crystal	symmetry	method	result	measured
Ba2SrV2O8	R-3m	r²SCAN	harmonic average of the effective mass of holes over crystal directions 2.585 mₑ; highest zone-center phonon frequency of the computed cell 902.6 1/cm	-
ordered MgS0.5Te0.5	#156	HSE	a-axis lattice constant 4.288 Å; unit cell dimension c 13.98 Å; density ρ 3.107 g cm⁻³; mean distance to the closest neighbouring atom 2.559 Å; shortest Mg–X distance (X in the first shell) 2.431 Å; d_max from Mg to its first coordination shell 2.801 Å	-
Bi2Se3	#12	BEEF-vdW	volume per atom 32 Å3/atom	Bi2Se3 (R-3m): volume 28.38 Å³/atom (diffraction)
AgCuSrZn	#160	r²SCAN	electron-phonon resistivity at 300 K 12 μΩ·cm	-